Compound; Symmetry; Case; Theory; Remark; Result; measured
rhombohedral NiSnCl6; No. 148; -; DFT-PBEsol; -; largest on-site spin moment 1.373 Bohr magnetons; -
trigonal BaMnOsO6; No. 149; -1.5% equibiaxial strain in (0001); DFT-r2SCAN; -; "largest on-site spin moment 2.826 Bohr magnetons; energy relative to the unstrained structure 5.161 meV atom⁻¹; mean in-plane normal stress in the tension-positive convention -3.731 GPa"; -
cubic K2MnFeC6N6; No. 225; -; DFT (LDA); -; largest on-site spin moment 4.720 Bohr magnetons; -
tetragonal Rb2MnF4; No. 139; -; rSCAN; -; largest on-site spin moment 4.610 Bohr magnetons; -
rhombohedral AgNi2IO6; No. 146; +2% equibiaxial strain in (0001); vdW-DF-cx; not the ground state; largest on-site spin moment 1.580 Bohr magnetons; -
orthorhombic CuMoO4; No. 63; ε = +2.4% along [100], all other strain components zero; optB88-vdW; -; largest on-site spin moment 0.582 Bohr magnetons; -
rhombohedral CdGd3O; No. 166; -; HISS; -; largest on-site spin moment 7.085 Bohr magnetons; -
rhombohedral Mg2MoInO6; No. 146; -1% equibiaxial strain in (0001); DFT-r2SCAN; -; "largest on-site spin moment 0.852 Bohr magnetons; energy relative to the unstrained structure 2.529 meV atom⁻¹; mean in-plane normal stress in the tension-positive convention -3.419 GPa"; -
tetragonal MnGa2Se4; No. 82; up-down-up-down spin configuration; DFT-PBEsol; -; "largest on-site spin moment 4.150 Bohr magnetons; energy difference ΔE with respect to the FM-initialised solution -12.87 meV per Mn atom"; MnGa2Se4 (I-4): ordered moment 4.8 μB (for Mn, neutron powder diffraction at 4.2 and 3 K)
monoclinic Cu4CoSi2S7; No. 5; -; DFT-PBEsol; not the ground state; largest on-site spin moment 1.948 Bohr magnetons; -
AgTlMnTe2; F222; at 2 GPa; TASK; -; largest on-site spin moment 4.437 Bohr magnetons; -
tetragonal Ti2Ag2CoCuAl2; No. 115; -; DFT-PBEsol; doubtful; largest on-site spin moment 0.387 Bohr magnetons; -
AgFeSnSe4; Imma; +1% biaxial strain in the (001) plane; HSEsol; -; largest on-site spin moment 1.371 Bohr magnetons; -
PbFCl-type NdSF; -; -; HSE06+SOC; -; "largest on-site spin moment 2.791 Bohr magnetons; magnitude of the largest atomic orbital magnetic moment 2.385 Bohr magnetons"; -
orthorhombic La3NdTe4Cl4; No. 25; -; B3PW91; -; largest on-site spin moment 2.890 Bohr magnetons; -
LaMnSbO6; P312; -2% biaxial strain in the (0001) plane; rVV10+U; -; "largest on-site spin moment 2.870 Bohr magnetons; energy relative to the unstrained structure 9.046 meV atom⁻¹; mean in-plane normal stress in the tension-positive convention -5.366 GPa"; -
rhombohedral NiB2SiO6; No. 148; -; DFT-HSE06; -; largest on-site spin moment 1.758 Bohr magnetons; -
orthorhombic MnCo2B4; No. 71; parallel spin configuration; DFT (LDA); -; largest on-site spin moment 1.256 Bohr magnetons; -
trigonal CrTi2SiC4; No. 156; -; DFT-HSE06; -; largest on-site spin moment 2.324 Bohr magnetons; -
H4CoNBr3; P63; -; r2SCAN-L; -; largest on-site spin moment 2.512 Bohr magnetons; -
cubic SrCo3V4O12; No. 204; -; DFT-HSE06; doubtful: the run may have ended in a false, metastable or unconverged electronic or spin state; largest on-site spin moment 1.007 Bohr magnetons; -
C14H24N2NiO15P4; C2/c; -2% biaxial strain in the (001) plane; DFT-r2SCAN; -; largest on-site spin moment 1.687 Bohr magnetons; -
rambergite (MnS); -; -; BLYP; not the ground state; largest on-site spin moment 4.262 Bohr magnetons; ordered moment 5 μB (wurtzite, for Mn)
HoSCl; Pmmn; at 2 GPa; DFT (LDA); -; largest on-site spin moment 3.965 Bohr magnetons; -
tetragonal IrPt12Ga3; No. 123; -; DFT-r2SCAN; doubtful: a missing or small moment may come from starting with too little spin, or none; largest on-site spin moment 0.000 Bohr magnetons; -
rhombohedral BaOsF6; No. 166; under 5 GPa pressure; DFT-r2SCAN; doubtful: the result may have an error that comes from the set-up or the analysis; largest on-site spin moment 1.198 Bohr magnetons; -
tetragonal VSnO4; No. 109; ↑↑↓↓; DFT-HSE06; -; largest on-site spin moment 0.993 Bohr magnetons; -
tetragonal CaPr2Sc2O7; No. 139; -; DFT-r2SCAN; -; largest on-site spin moment 1.819 Bohr magnetons; -
C4H12Br4FeP; F-43m; -; HSE06+D3; -; largest on-site spin moment 3.950 Bohr magnetons; -
orthorhombic Cu4MnNiGe2S8; No. 38; -; DFT-HSE06; -; largest on-site spin moment 4.364 Bohr magnetons; -
monoclinic CsTiSe2; No. 15; -2% equibiaxial strain in (100); DFT-PBEsol; -; "largest on-site spin moment 0.814 Bohr magnetons; energy relative to the unstrained structure 3.431 meV atom⁻¹; mean in-plane normal stress in the tension-positive convention -0.758 GPa"; -
monoclinic Fe2P2O7; No. 12; -0.5% [010] uniaxial strain; DFT (LDA); -; "largest on-site spin moment 3.588 Bohr magnetons; energy relative to the unstrained structure 0.080 meV atom⁻¹; stress along the uniaxial loading direction (positive for tension) -0.555 GPa"; -